First-principles data

When monoclinic C22H12S2 (space group #4) is calculated with r²SCAN+D3(BJ), the theoretical Eg (direct) is 1.584 eV. We ran DFT-LDA on ScH3 (space group R-3c) (at 10 GPa) and found that its density of states within about 0.2 eV of the Fermi energy is 0.095 states/eV per atom. We ran EAM (force field) on monoclinic Pt-Pd compound Pt2Pd5 (space group #12) and found that its V/N is 14.6 Å³/atom. When rhombohedral PtZnPb2O6 (platinum zinc lead oxide) (space group #146) (R3 order with 74% unlike pairs) is calculated with GGA-PBEsol, the calculated density is 8.557 g/cm3 and the mean nearest-neighbour distance is 2.068 Å. When SrAu2Ga2 (space group P4/nmm) (at 3 GPa) is calculated with GGA-PBEsol, the theoretical VBM–CBM gap is 0.00 eV. We ran DFT-LDA on urea phase I (CH4N2O) (at 6 GPa) and found that its effective mass of electrons is 1.76 m_0. We ran r2SCAN meta-GGA on tetragonal Hf-Ni-Al compound HfNi2Al5 (space group #139) (-1.5% biaxial strain in the (001) plane) and found that its density of states within about 0.2 eV of the Fermi energy is 0.271 states/eV per atom, its total energy per atom referenced to zero strain is 5.510 meV per atom and its mean in-plane normal stress in the tension-positive convention is -4.086 GPa. When Ti3Nb3Pb2 (space group R32) is calculated with PBEsol+SOC, the net magnetization is 0.08 μ_B/atom. When tetragonal Ba-Pt-Pb compound BaPtPb3 (space group #107) is calculated with PET-OMat-S (machine-learned potential), the lowest optical phonon frequency at Γ (imaginary shown as negative) is 34.10 cm-1. When rhombohedral InGeTe3 (space group #148) (-3% biaxial strain in the (0001) plane) is calculated with HSE06+D3, the unit-cell edge length a is 6.905 Å, the unit cell dimension c is 22.28 Å, the calculated density is 6.177 g/cm3, the mean nearest-neighbour distance is 2.602 Å, the shortest Te–X distance (X in the first shell) is 2.546 Å and the longest Te–neighbour distance in the first coordination sphere is 2.546 Å. Measurements on unstrained InGeTe3 (R-3) find a = 7.086, c = 21.206 Å (single crystal). When chalcopyrite CuGaS2 (-0.75% uniaxial strain along [100]) is calculated with GGA-PBEsol, the V/N is 18.3 Å³/atom. Measurements on unstrained CuGaS2 (I-42d) find a volume of 18.75 Å³/atom (diffraction). We ran MACE-MPA-0 (machine-learned potential) on orthorhombic Li3VSe4 (lithium vanadium selenide) (space group #44) and found that its enthalpy of formation is -0.82 eV per atom. We ran OFR2 on cubic W-Sn compound W3Sn (space group #223) and found that its V/N is 16.5 Å³/atom. We ran r2SCAN meta-GGA on tetragonal Ta-Ru-Ti compound Ta3Ru4Ti (space group #139) and found that its calculated density is 13.42 g/cm3, its mean nearest-neighbour distance is 2.692 Å, its unit-cell edge length a is 4.325 Å, its unit cell dimension c is 13.17 Å and its mean first-shell distance ⟨R⟩ for the Ta site is 2.869 Å. When hexagonal TaWGe (tantalum tungsten germanide) (space group #189) is calculated with GGA-PBEsol, the calculated density is 15.39 g/cm3, the mean nearest-neighbour distance is 2.592 Å, the unit-cell edge length a is 7.038 Å, the unit cell dimension c is 3.300 Å and the mean distance d_avg of the 4 nearest atoms from the W site is 2.554 Å. We ran DFT-LDA on VMo2O8 (space group P-3m1) and found that its density of states within about 0.4 eV of the Fermi energy is 0.301 states/eV per atom, its spin polarisation in the vicinity of the Fermi level is 59.58 % and its highest spin magnetic moment among all atomic sites is 0.727 μB. When La4ZnAg2Ga (space group R-3m) is calculated with SevenNet-l3i5 (machine-learned potential), the lowest optical phonon frequency at Γ (imaginary shown as negative) is 38.48 cm-1. We ran MS2 on rhombohedral SrLu2HfO6 (strontium lutetium hafnium oxide) (space group #148) (+2% biaxial strain in the (0001) plane) (remark: doubtful) and found that its mh* (harmonic average over directions) is 3.377 m_0. We ran GGA-PBEsol on monoclinic Na5AgAs2S8 (space group #6) (+1.5% uniaxial strain along [010], other dimensions held) (remark: doubtful) and found that its mh* (harmonic average over directions) is 2.827 m_0. We ran PET-OMat-S (machine-learned potential) on rhombohedral Sb4Al3P6As (space group #160) and found that its enthalpy of formation is -0.08 eV per atom. We ran r2SCAN meta-GGA on tetragonal Pt-Pd compound Pt5Pd (space group #123) and found that its density of states within about 0.2 eV of the Fermi energy is 1.773 states/eV per atom. When orthorhombic Cu4CdHgCl8 (copper cadmium mercury chloride) (space group #38) is calculated with SCAN+rVV10, the effective mass of electrons is 0.32 m_0. We ran r2SCAN meta-GGA on tetragonal Mn2Co4AlGe (manganese cobalt aluminum germanide) (space group #123) (+3% uniaxial strain along [001]) and found that its V/N is 11.5 Å³/atom. We ran GGA-PBEsol on zinc-blende BeSe and found that its incompressibility is 80 GPa. When BeSe (F-43m) is measured, the bulk modulus is 92.2 GPa.